rhombohedral magnesium indium hafnium oxide MgIn2HfO6 in R3, neutral antisite indium on the hafnium sublattice (In_Hf), 40-atom host supercell by HISS → calculated largest gap near EF 4.493 eV, calculated HOMO-LUMO energy gap ΔEHL 0.000 eV, total magnetization of the cell 1 Bohr magnetons, largest on-site spin moment 0.211 Bohr magnetons
Al4P3As in Pmm2 by DFT-LDA → calculated largest gap near EF 1.318 eV, calculated HOMO-LUMO energy gap ΔEHL 1.318 eV
monoclinic Ba4SiCl4 in C2/m, potassium replacing barium (K_Ba) (next to 4 Cl and 2 Si), substitution level 1/12 by PBEsol+D3 → calculated largest gap near EF 0.216 eV, calculated HOMO-LUMO energy gap ΔEHL 0.000 eV
hexagonal delafossite YCuO2, cadmium replacing copper (Cd_Cu), substitution level 1/8 by r2SCAN0 → calculated largest gap near EF 1.885 eV, calculated HOMO-LUMO energy gap ΔEHL 1.471 eV, total magnetization of the cell 1 Bohr magnetons, largest on-site spin moment 0.212 Bohr magnetons; vs lab value: undoped YCuO2 (phase not stated): optical gap 3.5 eV
Cd2Zn2S3Se in R3m, In substituting for Cd (site 1 of 2), 1 in 8 by HSE → calculated largest gap near EF 1.767 eV, calculated HOMO-LUMO energy gap ΔEHL 0.000 eV
triclinic MnCl2Br2 in P-1, neutral vacancy on the manganese sublattice (V_Mn), 30-atom host supercell by CAM-B3LYP → calculated largest gap near EF 3.861 eV, calculated HOMO-LUMO energy gap ΔEHL 3.861 eV, total magnetization of the cell 15 Bohr magnetons, largest on-site spin moment 3.466 Bohr magnetons
orthorhombic Lu2S2Te in Immm, chlorine replacing sulfur (Cl_S), substitution level 1/10 by HSE → calculated largest gap near EF 2.357 eV, calculated HOMO-LUMO energy gap ΔEHL 0.000 eV
monoclinic calcium tungstate in P2/c by DD-r2SCANH → calculated largest gap near EF 6.255 eV, calculated HOMO-LUMO energy gap ΔEHL 6.255 eV
ilmenite-type zinc metastannate, chromium replacing tin (Cr_Sn), substitution level 1/8 by r2SCAN0 → calculated largest gap near EF 3.688 eV, calculated HOMO-LUMO energy gap ΔEHL 3.688 eV, total magnetization of the cell 2 Bohr magnetons, largest on-site spin moment 1.812 Bohr magnetons; vs lab value: undoped ZnSnO3 (R-3): band gap 3.7 eV (powder, optical absorption)
Ga3Al3B2P8 in R3m, N substituting for P (site 1 of 8), 1 in 24 by HSEsol → calculated largest gap near EF 1.336 eV, calculated HOMO-LUMO energy gap ΔEHL 1.336 eV
monoclinic Cu2CdSnS3Se in Cm, neutral antisite tin on the sulfur sublattice (Sn_S) (site 1 of 2), 32-atom host supercell by HISS → calculated largest gap near EF 0.427 eV, calculated HOMO-LUMO energy gap ΔEHL 0.427 eV
tetragonal rubidium hafnium telluride Rb4HfTe4 in I-42m, phosphorus replacing tellurium (P_Te), substitution level 1/16 by DSH (remark: doubtful) → calculated largest gap near EF 2.198 eV
CdS in Cm, Hg substituting for Cd (site 6 of 6), 1 in 18 by HLE17 → calculated largest gap near EF 2.048 eV, calculated HOMO-LUMO energy gap ΔEHL 2.048 eV; vs lab value: undoped CdS (hexagonal): band gap 2.5 eV (direct, bulk)
Rb2Mg3GeP4 in C222, C substituting for P, 1 in 16 by vdW-DF2 → calculated largest gap near EF 0.517 eV, calculated HOMO-LUMO energy gap ΔEHL 0.517 eV
orthorhombic sodium iron selenide Na2FeSe2 in Ibam, gallium replacing iron (Ga_Fe), substitution level 1/6 by MN15-L (remark: not the ground state; doubtful) → calculated largest gap near EF 0.368 eV
Rb2NaInF6 in Fm-3m, neutral Rb interstitial, 30-atom cell by HSE (remark: doubtful: a missing or small moment may come from starting with too little spin, or none) → calculated largest gap near EF 5.860 eV, calculated HOMO-LUMO energy gap ΔEHL 0.000 eV